We ran SevenNet-0 (machine-learned potential) on tetragonal YCaAsS (space group P4/mmm) and found that its c<sub>44</sub> is 27.47 GPa.

When rhombohedral Ni<sub>4</sub>GeSi<sub>3</sub> (space group R3) is calculated with MACE-MPA-0 (machine-learned potential), the c<sub>44</sub> is 47.75 GPa.

We ran PET-OMAD-S (machine-learned potential) on trigonal Al<sub>6</sub>PAs<sub>5</sub> (space group P3m1) and found that its c<sub>44</sub> is 32.60 GPa, its isotropic Poisson ratio (VRH) is 0.274, its estimated Vickers hardness (empirical correlation) is 5.607 GPa, its aggregate compressional wave velocity V<sub>P</sub> is 5.843 km/s, its polycrystalline transverse sound velocity is 3.259 km/s and its θ<sub>D</sub> from elastic constants is 382.9 K.

We ran MACE-MPA-0 (machine-learned potential) on tetragonal Ga<sub>5</sub>InY<sub>2</sub> (space group I4/mmm) and found that its c<sub>44</sub> is 44.62 GPa, its isotropic Poisson ratio (VRH) is 0.250, its aggregate compressional wave velocity V<sub>P</sub> is 4.176 km/s, its polycrystalline transverse sound velocity is 2.412 km/s and its θ<sub>D</sub> from elastic constants is 290.6 K.

We ran MACE-MPA-0 (machine-learned potential) on tetragonal InLiCs<sub>2</sub>Cl<sub>6</sub> (space group P4/mmm) (remark: doubtful: it relaxed to a cell whose proportions differ from the given one's by over 8%) and found that its c<sub>44</sub> is 3.81 GPa.

We ran SevenNet-0 (machine-learned potential) on RuCoPtCu (space group P4mm) and found that its c<sub>44</sub> is 67.07 GPa, its isotropic Poisson ratio (VRH) is 0.390, its aggregate compressional wave velocity V<sub>P</sub> is 4.641 km/s, its polycrystalline transverse sound velocity is 1.975 km/s and its θ<sub>D</sub> from elastic constants is 283.6 K.

When trigonal ZrCo<sub>2</sub>Si<sub>6</sub> (space group P-3m1) is calculated with PET-OMat-S (machine-learned potential), the c<sub>44</sub> is 86.12 GPa.

We ran MACE-MPA-0 (machine-learned potential) on trigonal AlTlPAs (space group P3m1) and found that its c<sub>44</sub> is 18.62 GPa.

When hexagonal CdAg (space group P-6m2) is calculated with CHGNet 0.3.0 (machine-learned potential), the c<sub>44</sub> is 7.98 GPa, the isotropic Poisson ratio (VRH) is 0.441, the aggregate compressional wave velocity V<sub>P</sub> is 2.675 km/s, the polycrystalline transverse sound velocity is 0.871 km/s and the θ<sub>D</sub> from elastic constants is 109.4 K.

We ran PET-MAD-S 1.6 (machine-learned potential) on rhombohedral GeSe (space group R3m) and found that its c<sub>44</sub> is 34.90 GPa, its isotropic Poisson ratio (VRH) is 0.217, its aggregate compressional wave velocity V<sub>P</sub> is 3.354 km/s, its polycrystalline transverse sound velocity is 2.017 km/s and its θ<sub>D</sub> from elastic constants is 231.7 K.

When rhombohedral ZnMgSe<sub>2</sub> (space group R3m) is calculated with PET-OMAD-S (machine-learned potential), the c<sub>44</sub> is 15.49 GPa.

When Na (space group Im-3m) is calculated with DFT (PBEsol), the c<sub>44</sub> is 6.26 GPa and the isotropic Poisson ratio (VRH) is 0.342. Measurements on it find a C44 of 4 GPa (single crystal) and a Poisson's ratio of 0.361 (Voigt-Reuss-Hill average of measured elastic constants).

When SrAl2SnO6 (space group P4/mmm) is calculated with MACE-MPA-0 (machine-learned potential), the c<sub>44</sub> is 34.92 GPa.

When GaN is calculated with GFN1-xTB (tight binding), the c<sub>44</sub> is 42.48 GPa, the isotropic Poisson ratio (VRH) is 0.270, the estimated Vickers hardness (empirical correlation) is 7.990 GPa, the aggregate compressional wave velocity V<sub>P</sub> is 5.599 km/s, the polycrystalline transverse sound velocity is 3.141 km/s and the θ<sub>D</sub> from elastic constants is 443.0 K. In experiments on it, the C44 is 105 GPa (298 K), the Poisson's ratio is 0.183 (298 K), the microindentation hardness is 10.2 GPa (wurtzite), the longitudinal speed of sound is 8 km/s (wurtzite), the transverse speed of sound is 4.44 km/s (from the single-crystal elastic constants) and the Debye temperature is 600 K (298 K).

We ran PET-MAD-S 1.6 (machine-learned potential) on HfVN2 (space group P-6m2) and found that its c<sub>44</sub> is 161.6 GPa, its isotropic Poisson ratio (VRH) is 0.226, its aggregate compressional wave velocity V<sub>P</sub> is 7.008 km/s, its polycrystalline transverse sound velocity is 4.168 km/s and its θ<sub>D</sub> from elastic constants is 637.1 K.

We ran SevenNet-l3i5+D3(BJ) (machine-learned potential) on rhombohedral ScTlZnO<sub>4</sub> (space group R3m) and found that its c<sub>44</sub> is 39.79 GPa, its isotropic Poisson ratio (VRH) is 0.361, its aggregate compressional wave velocity V<sub>P</sub> is 5.327 km/s, its polycrystalline transverse sound velocity is 2.484 km/s and its θ<sub>D</sub> from elastic constants is 350.2 K.

When rhombohedral Cd<sub>2</sub>SiGeO<sub>6</sub> (space group R3) is calculated with PET-MAD-S 1.6 (machine-learned potential), the c<sub>44</sub> is 39.59 GPa, the isotropic Poisson ratio (VRH) is 0.344, the aggregate compressional wave velocity V<sub>P</sub> is 6.490 km/s, the polycrystalline transverse sound velocity is 3.163 km/s and the θ<sub>D</sub> from elastic constants is 478.4 K.

When BaAlSn (space group P-6m2) is calculated with PET-MAD-S 1.6 (machine-learned potential), the c<sub>44</sub> is 27.63 GPa, the isotropic Poisson ratio (VRH) is 0.229, the aggregate compressional wave velocity V<sub>P</sub> is 4.000 km/s, the polycrystalline transverse sound velocity is 2.373 km/s and the θ<sub>D</sub> from elastic constants is 245.2 K.

When GeSi3C (space group R3m) is calculated with MACE-MPA-0 (machine-learned potential), the c<sub>44</sub> is 38.74 GPa.

When Ga5Sb3Bi2 (space group R3m) is calculated with PET-OMat-S (machine-learned potential), the c<sub>44</sub> is 21.16 GPa.

We ran PET-OMat-S (machine-learned potential) on rhombohedral Al<sub>2</sub>GaB<sub>2</sub>N<sub>5</sub> (space group R3m) and found that its c<sub>44</sub> is 115.6 GPa, its isotropic Poisson ratio (VRH) is 0.288, its estimated Vickers hardness (empirical correlation) is 16.62 GPa, its aggregate compressional wave velocity V<sub>P</sub> is 9.650 km/s, its polycrystalline transverse sound velocity is 5.266 km/s and its θ<sub>D</sub> from elastic constants is 840.3 K.

We ran MACE-MPA-0 (machine-learned potential) on trigonal PbZnPAs (space group P3m1) (cell parameters taken from ZnSnPAs) and found that its c<sub>44</sub> is 9.31 GPa.

We ran PET-OMat-S (machine-learned potential) on tetragonal MoWGe<sub>2</sub>Si<sub>2</sub> (space group P4mm) and found that its c<sub>44</sub> is 144.3 GPa, its isotropic Poisson ratio (VRH) is 0.194, its aggregate compressional wave velocity V<sub>P</sub> is 6.326 km/s, its polycrystalline transverse sound velocity is 3.897 km/s and its θ<sub>D</sub> from elastic constants is 525.1 K.

We ran PET-OMat-S (machine-learned potential) on tetragonal Zn<sub>2</sub>AuV (space group P4/mmm) and found that its c<sub>44</sub> is 55.22 GPa, its isotropic Poisson ratio (VRH) is 0.355, its aggregate compressional wave velocity V<sub>P</sub> is 4.135 km/s, its polycrystalline transverse sound velocity is 1.961 km/s and its θ<sub>D</sub> from elastic constants is 265.7 K.

When InGa5As6 (space group R3) is calculated with SevenNet-0 (machine-learned potential), the c<sub>44</sub> is 21.92 GPa, the isotropic Poisson ratio (VRH) is 0.304, the estimated Vickers hardness (empirical correlation) is 3.683 GPa, the aggregate compressional wave velocity V<sub>P</sub> is 4.117 km/s, the polycrystalline transverse sound velocity is 2.184 km/s and the θ<sub>D</sub> from elastic constants is 249.5 K.

When rhombohedral In<sub>3</sub>ScO<sub>6</sub> (space group R3) is calculated with SevenNet-l3i5 (machine-learned potential), the c<sub>44</sub> is 60.61 GPa, the isotropic Poisson ratio (VRH) is 0.326, the aggregate compressional wave velocity V<sub>P</sub> is 6.171 km/s, the polycrystalline transverse sound velocity is 3.133 km/s and the θ<sub>D</sub> from elastic constants is 445.4 K.

When rock-salt ZrN (space group Fm-3m) is calculated with r2SCAN meta-GGA, the c<sub>44</sub> is 124.1 GPa, the isotropic Poisson ratio (VRH) is 0.253, the aggregate compressional wave velocity V<sub>P</sub> is 8.079 km/s, the polycrystalline transverse sound velocity is 4.649 km/s and the θ<sub>D</sub> from elastic constants is 670.1 K. Experimentally, it has a C44 of 138 GPa (295 K, neutron scattering), a Poisson's ratio of 0.25 and a Debye temperature of 515 K (calorimetric, heat capacity).

We ran DFT (PBE) on cubic Mo<sub>2</sub>WNb (space group Fm-3m) and found that its c<sub>44</sub> is 92.31 GPa, its direction-averaged Drude plasma frequency is 7.493 eV, its mean ρ<sub>0</sub> × λ over crystal directions is 7.312 10⁻¹⁶ Ω m², its isotropic Poisson ratio (VRH) is 0.306, its aggregate compressional wave velocity V<sub>P</sub> is 5.784 km/s and its polycrystalline transverse sound velocity is 3.055 km/s.

We ran PET-OMat-S (machine-learned potential) on trigonal V<sub>2</sub>Nb<sub>4</sub>C<sub>3</sub>N<sub>3</sub> (space group P3m1) and found that its c<sub>44</sub> is 107.3 GPa, its isotropic Poisson ratio (VRH) is 0.318, its aggregate compressional wave velocity V<sub>P</sub> is 7.595 km/s, its polycrystalline transverse sound velocity is 3.924 km/s and its θ<sub>D</sub> from elastic constants is 596.7 K.

We ran DFT (PBE) on Au and found that its c<sub>44</sub> is 26.75 GPa, its isotropic Poisson ratio (VRH) is 0.436, its aggregate compressional wave velocity V<sub>P</sub> is 3.014 km/s, its polycrystalline transverse sound velocity is 1.013 km/s and its θ<sub>D</sub> from elastic constants is 131.1 K. When it is measured, the C44 is 42 GPa (fcc, 298 K), the Poisson's ratio is 0.44 (fcc), the longitudinal speed of sound is 3240 m/s, or 3.24 km/s (293 K, hard-drawn), the transverse speed of sound is 1.2 km/s (approximate) and the Debye temperature is 165 K (fcc, 0 K, calorimetric).

When B2 RuAl is calculated with optB88-vdW, the c<sub>44</sub> is 117.3 GPa, the isotropic Poisson ratio (VRH) is 0.280, the aggregate compressional wave velocity V<sub>P</sub> is 6.562 km/s, the polycrystalline transverse sound velocity is 3.625 km/s and the θ<sub>D</sub> from elastic constants is 504.3 K. In experiments on it, the Poisson's ratio is 0.28 (polycrystal, experimental column of Table 8).

When trigonal In<sub>2</sub>PAs (space group P3m1) is calculated with GFN1-xTB (tight binding), the c<sub>44</sub> is 14.98 GPa, the isotropic Poisson ratio (VRH) is 0.354, the estimated Vickers hardness (empirical correlation) is 2.954 GPa, the aggregate compressional wave velocity V<sub>P</sub> is 4.117 km/s, the polycrystalline transverse sound velocity is 1.956 km/s and the θ<sub>D</sub> from elastic constants is 217.7 K.